DFT results

Formula	Space group	System	Method	CBM depth below vacuum [eV]	observed
strontium telluride (SrTe)	P6₃/mmc, no. 194	(112̄0) slab, t_film = 11.5 Å	r²SCAN	2.54	SrTe (Fm-3m): electron affinity 2.4 eV (temperature dependence of conductivity and thermionic emission)